At the DFT-r2SCAN level, La2PtIn3 [P6_3/mmc, #194] shows a mean atomic volume of 24.7 Å³/atom.
According to DFT-r2SCAN, Y2TiPt3Ge4 [P-4m2, #115] has a mean atomic volume of 18.6 Å³/atom.
According to DFT-r2SCAN, AcPa2O6 [P-3m1, #164] has a mean atomic volume of 14.6 Å³/atom.
At the r²SCAN+rVV10 level, C15H9F5N2O3 [P-1, #2] shows a mean atomic volume of 10.0 Å³/atom.
At the r²SCAN+rVV10 level, C9H8N2O [P-1, #2] shows a mean atomic volume of 9.0 Å³/atom. Experiment gives it a volume of 9.82 Å³/atom (293 K, diffraction).
According to DFT-r2SCAN, Sc8Si3Te4S [R-3m, #166] has a mean atomic volume of 22.7 Å³/atom.
According to DFT-r2SCAN, TiTaNbRh [P4mm, #99] has a mean atomic volume of 16.4 Å³/atom.
According to DFT-r2SCAN, Y2NiRhAl4 [Amm2, #38] has a mean atomic volume of 18.3 Å³/atom.
According to DFT-r2SCAN, β-Ti6Sn5 has a mean atomic volume of 19.3 Å³/atom. Experiment gives Ti6Sn5 (P63/mmc) a volume of 19.16 Å³/atom (diffraction).
At the DFT-r2SCAN level, PbHgF6 [R-3] shows a mean atomic volume of 16.0 Å³/atom.
At the DFT-r2SCAN level, Ti2NiPt [Pmmn, #59] shows a mean atomic volume of 14.9 Å³/atom.
According to DFT-r2SCAN, La2Ir4GaAs3 [P-4m2, #115] has a mean atomic volume of 18.6 Å³/atom.
According to DFT-r2SCAN, SrAg2P4O12 [P4/nbm, #125] has a mean atomic volume of 13.3 Å³/atom.
At the DFT-r2SCAN level, Pa2SbN2 [I4/mmm, #139] shows a mean atomic volume of 19.0 Å³/atom.
According to DFT-r2SCAN, Ti3Rh2Si3 [Cmcm, #63] has a mean atomic volume of 14.7 Å³/atom.
According to DFT-r2SCAN, Y3InO [C2/c, #15] has a mean atomic volume of 24.0 Å³/atom.
According to r²SCAN+rVV10, Ni3Te2 [C2/m, #12] has a mean atomic volume of 18.0 Å³/atom. In the lab, Ni3Te2 (P21/m) shows a volume of 17.41 Å³/atom (diffraction).
According to DFT-r2SCAN, Y2Mg3Au4 [P-3m1, #164] has a mean atomic volume of 21.0 Å³/atom.
According to r²SCAN+U, Rb2CaV3F12 [R-3m, #166] has a mean atomic volume of 16.2 Å³/atom.
According to r²SCAN+rVV10, La5Sb4As [I4/mmm] has a mean atomic volume of 33.8 Å³/atom.
At the r²SCAN+U level, Li3V5O10 [P-1] shows a mean atomic volume of 10.1 Å³/atom.
According to r²SCAN+rVV10, C16H8N6 [P2_1/c, #14] has a mean atomic volume of 10.6 Å³/atom.
At the DFT-r2SCAN level, Ta5Co8 [R-3m, #166] shows a mean atomic volume of 13.2 Å³/atom.
According to DFT-r2SCAN, Zr8Bi2S [C2/m, #12] has a mean atomic volume of 22.9 Å³/atom.